Calculated properties

r²SCAN run on Rb₂LiPO₄ (space group Cmc2₁) finished: volume = 15.6 Å³/atom; vs measured: volume 15.45 Å³/atom (296 K, diffraction)